beta-WB (space group Cmcm) / r²SCAN / volume 10 Å³/atom [measured: WB (I41/amd): volume = 10.27 Å³/atom (diffraction)]
ZrNbSi (space group I4/mmm) / r²SCAN / volume 18 Å³/atom